Computed values

## Sr2Ca2Bi2S (space group I4/mmm)
r2SCAN+rVV10 results
cell volume per atom: 33.5 Å³/atom

## LaIrIn2 (space group Cmcm)
r2SCAN results
cell volume per atom: 23.4 Å³/atom

## Sr2ZnSn3 (space group P6_3/mmc)
r2SCAN results
cell volume per atom: 30.5 Å³/atom

## chalcopyrite TlCuSe2
r2SCAN+rVV10 results
cell volume per atom: 25.2 Å³/atom
experimental value: volume 24.81 Å³/atom (diffraction)

## TiV2O4 (space group Cmmm)
r2SCAN+U results
cell volume per atom: 11.1 Å³/atom

## Pr3BiO6 (space group Ia-3)
HSE06 results
cell volume per atom: 17.6 Å³/atom

## In5Bi2Sb (space group I4/mcm), nonmagnetic calculation
r2SCAN+rVV10 results
cell volume per atom: 27.8 Å³/atom

## cubic Sc2O3 (space group Ia-3), nonmagnetic calculation
HSE06 results
cell volume per atom: 11.9 Å³/atom
experimental value: Sc2O3 (Ia-3): volume 11.92 Å³/atom (diffraction)